Simulation summary

crystal; symmetry; case; expt.; method; result
LaScO₃; I4/mcm, No. 140; -; LaScO3 (Pnma): volume = 13.31 Å³/atom (diffraction); PW91; volume 13.4 Å³ per atom
SnSe₂; -; sheet; -; DFT-r2SCAN; ionization potential 6.36 eV